{"formula": "orthorhombic GeS", "sg": "Pnma", "case": "+2.4% biaxial strain in the (100) plane", "expt.": "unstrained GeS (Pnma): smallest direct gap = 1.6 eV (single crystal, room-temperature absorption)", "xc": "DFT-LDA", "calculated smallest direct gap [eV]": 1.374}
{"formula": "Ge2 Ir1 Ti1", "sg": "Pmn2₁", "case": "constrained to the TiNiGe₂ lattice", "xc": "DFT (PBEsol)", "density of states within about 0.2 eV of the Fermi level [states/eV per atom]": 0.510}
{"formula": "InSbSe3", "sg": "R3m", "xc": "PBEsol+D3(BJ)", "formation energy [eV per atom]": -0.38}
{"formula": "Al1 Ga1 In2 S6", "sg": "R3", "xc": "SevenNet-l3i5 (machine-learned potential)", "remark": "without LO-TO splitting", "highest zone-center phonon [cm⁻¹]": 341}
{"formula": "beta-Si₃N₄", "sg": "P6₃/m", "expt.": "Si3N4 (γ, spinel, Fd-3m): band gap = 5.05 eV", "xc": "r2SCAN meta-GGA", "calculated smallest direct gap [eV]": 5.129}
{"formula": "Ga3 S2 Se1", "sg": "C2/m", "case": "under biaxial strain of +1.6% in the (010) plane", "xc": "DFT-LDA", "hole mass (harmonic mean over directions) [m_e]": 0.306}
{"formula": "C1 Li1", "sg": "Immm", "case": "under biaxial strain of -2.4% in the (001) plane", "expt.": "unstrained C1 Li1 (Immm): volume = 11.99 Å³/atom (diffraction)", "xc": "CHGNet 0.3.0+D3(BJ) (machine-learned potential)", "volume [Å³ per atom]": 11.4}
{"formula": "As1 Ga2 N1", "sg": "Cm", "xc": "r2SCAN meta-GGA", "formation energy [eV per atom]": -0.25}
{"formula": "BaBrI", "sg": "F-43m", "xc": "PET-MAD-S 1.6 (machine-learned potential)", "volume [Å³ per atom]": 43.2}
{"formula": "MnTe", "sg": "P63/mmc", "case": "+1.2% biaxial strain in the (0001) plane", "xc": "DFT (PBEsol)", "strain normal to the (0001) plane [%]": -0.986}
{"formula": "C6 Si5 Sn1", "sg": "Cm", "case": "under biaxial strain of -2% in the (001) plane", "xc": "GFN1-xTB (tight binding)", "hole mass (harmonic mean over directions) [m_e]": 0.782, "energy relative to the unstrained cell [meV/atom]": 13.76, "mean in-plane stress, positive in tension [GPa]": -9.849}
{"formula": "K4CdP2", "sg": "R-3m", "case": "+0.8% uniaxial strain along [11-20]", "expt.": "unstrained K4CdP2 (R-3m): highest zone-centre phonon = 355 cm⁻¹ (powder, far-infrared absorption)", "xc": "DFT (PBEsol)", "remark": "without LO-TO splitting", "highest zone-center phonon [cm⁻¹]": 345}
{"formula": "Nb3 O8 V1", "sg": "C2/m", "xc": "DFT (PBEsol)", "volume [Å³ per atom]": 11.3}
{"formula": "Ag2 Li7 N3", "sg": "R3̄m", "xc": "DFT (PBE)", "volume [Å³ per atom]": 11.8}
{"formula": "Al2PAs", "sg": "P3m1", "xc": "DFT (PBE)", "volume [Å³ per atom]": 22.2}
{"formula": "Ag1 Au3 S2", "sg": "C2/m", "xc": "DFT (PBE)", "remark": "doubtful: the gap is so narrow that the bands may be inverted", "hole mass (harmonic mean over directions) [m_e]": 1.683}